{"formula": "CdZnInSbTe2", "sg": "Cm", "xc": "HSE06 hybrid DFT", "calculated direct gap Eg^dir [eV]": 1.27}
{"formula": "InAl4N5", "sg": "Cmc21", "xc": "HSE06 hybrid DFT", "calculated direct gap Eg^dir [eV]": 4.17, "calculated Eg^SOC [eV]": 4.17, "crystallographic density Dx [g/cm³]": 4.33, "E_hull (compound itself excluded from the hull) [meV/atom]": 39, "experiment": "Al0.8In0.2N (alloy, P63mc): band gap = 4.24 eV (film, along c, 300 K, spectroscopic ellipsometry), band gap = 4.44 eV (film, in the basal plane, 300 K, spectroscopic ellipsometry)"}
{"formula": "Ge₄O₁₈Si₅", "sg": "C2, monoclinic", "xc": "HSE06 hybrid DFT", "calculated direct gap Eg^dir [eV]": 5.96}
{"formula": "AlGaO₆Te", "sg": "P4₂nm, tetragonal", "xc": "HSE06 hybrid DFT", "calculated direct gap Eg^dir [eV]": 3.84, "calculated Eg^SOC [eV]": 3.85, "crystallographic density Dx [g/cm³]": 5.94, "E_hull (compound itself excluded from the hull) [meV/atom]": 3}
{"formula": "C₆LiSi₆", "sg": "P3m1, trigonal", "xc": "HSE06 hybrid DFT", "calculated direct gap Eg^dir [eV]": 1.67}
{"formula": "cubic double perovskite barium yttrium niobate", "xc": "r2SCANh", "calculated direct gap Eg^dir [eV]": 4.38, "crystallographic density Dx [g/cm³]": 6.10, "E_hull (compound itself excluded from the hull) [meV/atom]": -69, "experiment": "band gap = 3.8 eV (powder, diffuse reflectance), density = 6.11 g/cm³"}
{"formula": "Fe2GeS4", "sg": "I-4", "xc": "HSE06 hybrid DFT", "calculated direct gap Eg^dir [eV]": 2.45, "experiment": "Fe2GeS4 (Pnma): band gap = 1.36 eV (direct)"}
{"formula": "MgCdSe₄ (magnesium cadmium selenide)", "sg": "R3̄, rhombohedral", "xc": "r2SCAN+rVV10", "calculated direct gap Eg^dir [eV]": 1.72}
{"formula": "TlCrSnS₄ (thallium chromium tin sulfide)", "sg": "Pm, monoclinic", "xc": "HSE06 hybrid DFT", "calculated direct gap Eg^dir [eV]": 2.07}
{"formula": "CuPN2", "sg": "I-42d", "xc": "HSE06 hybrid DFT", "calculated direct gap Eg^dir [eV]": 3.64}
{"formula": "Cu₃TiO₄ (copper titanium oxide)", "sg": "P2/m, monoclinic", "xc": "r2SCAN+U", "calculated direct gap Eg^dir [eV]": 1.41}
{"formula": "GaGeSe", "sg": "R-3m", "xc": "HSE06 hybrid DFT", "calculated direct gap Eg^dir [eV]": 1.06, "calculated Eg^SOC [eV]": 0.95}
{"formula": "BCu₂PmS₄", "sg": "Ama2, orthorhombic", "xc": "HSE06 hybrid DFT", "remark": "4f levels left out", "calculated direct gap Eg^dir [eV]": 1.69}
{"formula": "F₆NNbO₂", "sg": "Cmmm, orthorhombic", "xc": "HSE06 hybrid DFT", "calculated direct gap Eg^dir [eV]": 6.11}
{"formula": "Tl₂PbVO₄ (thallium lead vanadium oxide)", "sg": "P2₁/m, monoclinic", "xc": "r2SCAN+U", "calculated direct gap Eg^dir [eV]": 1.16, "calculated Eg^SOC [eV]": 0.99}
{"formula": "KCoIr2Te8", "sg": "P-1", "xc": "HSE06 hybrid DFT", "calculated direct gap Eg^dir [eV]": 0.64}
{"formula": "MnAlSi (manganese aluminum silicide)", "sg": "P4/mmm, tetragonal", "xc": "r2SCAN+rVV10", "calculated direct gap Eg^dir [eV]": 0.61}
{"formula": "Ga₂Se₂Te", "sg": "Imm2, orthorhombic", "xc": "HSE06+D3", "calculated direct gap Eg^dir [eV]": 0.65, "calculated Eg^SOC [eV]": 0.48, "crystallographic density Dx [g/cm³]": 5.51, "E_hull (compound itself excluded from the hull) [meV/atom]": 31}
{"formula": "B₃FN₂O", "sg": "Pmmn, orthorhombic", "xc": "HSE06 hybrid DFT", "calculated direct gap Eg^dir [eV]": 6.51}
{"formula": "In2O3", "sg": "P42cm", "case": "no spin", "xc": "r2SCAN meta-GGA", "calculated direct gap Eg^dir [eV]": 1.44, "experiment": "In2O3 (cubic, Ia-3): band gap = 2.8 eV (direct)"}
{"formula": "β′-MoO3", "sg": "P21/c", "xc": "HSE06 hybrid DFT", "calculated direct gap Eg^dir [eV]": 2.83, "calculated Eg^SOC [eV]": 2.83, "experiment": "MoO3 (orthorhombic alpha-MoO3, Pnma): smallest direct gap = 3.2 eV (nanostructure, diffuse reflectance spectroscopy), band gap = 3.2 eV"}
{"formula": "Al5(SH)S7", "sg": "P1", "xc": "r2SCAN meta-GGA", "calculated direct gap Eg^dir [eV]": 3.20}
{"formula": "BaSiO₃ (barium metasilicate)", "sg": "R3̄m, rhombohedral", "xc": "HSE06 hybrid DFT", "calculated direct gap Eg^dir [eV]": 5.59}
{"formula": "Al₂Ca₃GaGe₃KO₁₄", "sg": "Cm, monoclinic", "xc": "r2SCAN+rVV10", "calculated direct gap Eg^dir [eV]": 3.81}
{"formula": "KYTe2", "sg": "R-3m", "xc": "HSE06 hybrid DFT", "calculated direct gap Eg^dir [eV]": 3.04}
{"formula": "rhombohedral moly disulfide", "xc": "HSE06 hybrid DFT", "calculated direct gap Eg^dir [eV]": 2.14}
{"formula": "Zr2Nb3Co4CuSn5", "sg": "I-4m2", "xc": "HSE06 hybrid DFT", "calculated direct gap Eg^dir [eV]": 0.76}
{"formula": "Na2AuSb", "sg": "Cmcm", "xc": "HSE06 hybrid DFT", "calculated direct gap Eg^dir [eV]": 0.72}
{"formula": "Na₂AgAuS₂ (sodium silver gold sulfide)", "sg": "C2/m, monoclinic", "xc": "r2SCANh", "calculated direct gap Eg^dir [eV]": 2.91, "crystallographic density Dx [g/cm³]": 4.16}
{"formula": "SrInGaAs₂ (strontium indium gallium arsenide)", "sg": "P6₃mc, hexagonal", "xc": "r2SCAN meta-GGA", "calculated direct gap Eg^dir [eV]": 0.28}
{"formula": "Be₂P₄SiSn", "sg": "I4̄, tetragonal", "xc": "HSE06 hybrid DFT", "calculated direct gap Eg^dir [eV]": 1.89, "calculated Eg^SOC [eV]": 1.60, "crystallographic density Dx [g/cm³]": 3.31, "E_hull (compound itself excluded from the hull) [meV/atom]": 23}
{"formula": "NbTeI", "sg": "P31m", "xc": "HSE06 hybrid DFT", "calculated direct gap Eg^dir [eV]": 0.82}